First-principles data

With r2SCAN meta-GGA, we obtain for AlN (F-43m) an E_form of -1.6 eV/atom. Experimentally, AlN (P63mc) has a formation enthalpy of -318 kJ/mol (298 K, Kubaschewski thermochemical tables).
With r2SCAN+rVV10, we obtain for Pd5TlTe (P4/mmm) an E_form of -0.2 eV/atom.
With DFT (PBEsol), we obtain for Ti2MoGeC (Cmcm, no. 63) an E_form of -0.7 eV/atom.
With r2SCAN+rVV10, we obtain for Be6Al4Si8C11N4 (Cm) an E_form of -0.6 eV/atom.
Calculations on YNbN2 (R3m, no. 160) with r2SCAN meta-GGA yield an E_form of -1.5 eV/atom.
With r2SCAN+rVV10, we obtain for ordered In0.25Al0.75Sb (P3m1, no. 156) an E_form of -0.2 eV/atom.
Calculations on Pt3Ge2 (Cmcm, no. 63) with r2SCAN meta-GGA yield an E_form of -0.4 eV/atom.
With r2SCAN+rVV10, we obtain for CsSmHgTe3 (Cmcm) an E_form of -1.2 eV/atom.
Calculations on MgBeS2 (Pna2_1, no. 33) with r2SCAN meta-GGA yield an E_form of -1.4 eV/atom.
Calculations on Zr8Re (R-3, no. 148) (spin-unpolarized) with r2SCAN meta-GGA yield an E_form of -0.1 eV/atom.
With r2SCAN meta-GGA, we obtain for Ba2TiSiN4 (Pca2_1, no. 29) an E_form of -1.4 eV/atom.
With r2SCAN meta-GGA, we obtain for Ba2YAlO5 (P2_1/c, no. 14) an E_form of -3.4 eV/atom.
With r2SCAN meta-GGA, we obtain for In3O2 (R-3m) an E_form of -1.2 eV/atom.
With r2SCAN+rVV10, we obtain for GeSiS4 (P-4m2) an E_form of -0.5 eV/atom.
With r2SCAN meta-GGA, we obtain for BSO4F (P3, no. 143) an E_form of -1.8 eV/atom.
Calculations on NdCoC2 (Amm2, no. 38) with r2SCAN meta-GGA yield an E_form of -0.3 eV/atom.
Calculations on alpha-quartz silica (P3_221, no. 154) with HSE06 hybrid DFT yield an E_form of -2.9 eV/atom. Experimentally, it has a formation enthalpy of -910.94 kJ/mol (alpha, 298 K).
With r2SCAN+rVV10, we obtain for Ba4PdAs2 (R-3m) an E_form of -1.0 eV/atom.
Calculations on BeAl2SiP4 (I-4, no. 82) with r2SCAN meta-GGA yield an E_form of -0.6 eV/atom.
With r2SCAN+rVV10, we obtain for Pt5Te6 (R-3m, no. 166) an E_form of -0.4 eV/atom.
Calculations on AcIn3 (Pm-3m, no. 221) with DFT (PBEsol) yield an E_form of -0.4 eV/atom.
With r2SCAN+rVV10, we obtain for TlYS2 (R-3m, no. 166) an E_form of -1.7 eV/atom.
Calculations on NaLaRh2O6 (Pmn2_1, no. 31) with r2SCAN meta-GGA yield an E_form of -1.7 eV/atom.
With r2SCAN meta-GGA, we obtain for Na2W2O7 (Cmce) an E_form of -2.3 eV/atom. In the lab, it shows a formation enthalpy of -574.8 kcal/mol (298 K).